First-principles data

When MgCuAl (space group I4mm) is calculated with HSE06 hybrid DFT, the calculated band gap is 0.00 eV. We ran DFT (PBEsol) on Hf<sub>3</sub>TiGa<sub>4</sub>Sb<sub>4</sub> (space group I4mm, #107) and found that its DOS within ~0.4 eV of E<sub>F</sub> is 0.718 states/eV per atom, its Hill shear modulus is 45.61 GPa, its Young's modulus (Voigt–Reuss–Hill average) is 118.7 GPa, its highest Γ-point phonon frequency of the simulation cell is 219.8 cm⁻¹, its energy relative to the composition-weighted average of TiGaSb and HfGaSb in their P4/nmm forms is 7.691 meV per atom and its ν (Hill average) is 0.301. We ran DFT (PBEsol) on K<sub>2</sub>Mg<sub>2</sub>PAs (space group P4mm, #99) and found that its K<sub>0</sub> is 31 GPa. We ran HSE06 hybrid DFT on V<sub>6</sub>CuNi (space group Pm-3, #200) and found that its calculated band gap is 0.00 eV. When monoclinic Ba<sub>2</sub>BiTaO<sub>6</sub> (uniaxial strain ∥ [001]: -1%) is calculated with HSEsol, the calculated band gap is 3.50 eV. In experiments on Ba2BiTaO6 (R-3), the band gap is 3.2 eV (film, 40 nm, optical absorption). When Cd<sub>4</sub>Zn<sub>2</sub>Se<sub>2</sub>Te<sub>3</sub>S (space group P1, #1) (+2% equibiaxial strain in (100)) is calculated with HSE06 hybrid DFT, the V/N is 29.9 Å3/atom. We ran DFT (PBEsol) on chalcopyrite-type ZnGeP<sub>2</sub> (under biaxial strain of +1% in the (110) plane, other dimensions fixed) and found that its calculated minimum direct band gap is 1.253 eV. In the lab, unstrained ZnGeP2 (chalcopyrite, I-42d) shows a smallest direct gap of 2.37 eV (300 K, A transition, pseudodirect material). We ran TPSS on Heusler MnPd<sub>2</sub>In and found that its net magnetic moment μ is 1.07 μB/atom. When GaAl<sub>2</sub>BAs<sub>4</sub> (space group Pmm2, #25) (at the lattice parameters of GaAl<sub>2</sub>BP<sub>4</sub>) is calculated with r2SCAN+rVV10, the calculated minimum direct band gap is 0.830 eV. When V<sub>2</sub>Al (space group Cmcm, #63) is calculated with SCAN+rVV10, the V/N is 13.8 Å3/atom. We ran DFT-LDA on AuInTe<sub>4</sub> (space group C2/m, #12) (-3% equibiaxial strain in (001)) and found that its DOS within ~0.2 eV of E<sub>F</sub> is 0.452 states/eV per atom. We ran DFT-LDA on FePdPt2 (space group P4/mmm) (-1.5% uniaxial strain along [110]) (remark: doubtful) and found that its mean magnitude of the group velocity on the Fermi surface is 2.570 10⁵ m/s and its spin polarization near the Fermi level is -49.15 %.